First-principles data

According to MS0, SrPdCd4 (F-43m) has a theoretical energy band gap of 0.00 eV.
According to GGA-PBEsol, dialuminum triselenide (Al₂Se₃) (Cc) has a static εr of 9.9.
According to rVV10, Sc₂GeS₄ (R3̄m) (in the unit cell of Sc₂GeSe₄) (remark: without LO-TO splitting) has a highest-frequency Γ mode without LO–TO splitting of 315 cm-1.
At the r²SCAN level, tellurium(IV) oxide (TeO₂) (C2) (under biaxial strain of +1.5% in the (100) plane) shows a min. optical phonon freq. at Γ (imag. as negative) of 98.86 cm-1, an average high-frequency dielectric constant of 4.469 and a zero-frequency electronic refractive index (directional average) of 2.114. As measured, unstrained TeO2 (alpha, tetragonal paratellurite, P41212) has an electronic permittivity of 5.38 (single crystal, along c, 300 K, FT-IR reflectance). As measured, unstrained TeO2 (phase not stated) has a refractive index of 2.35 (visible).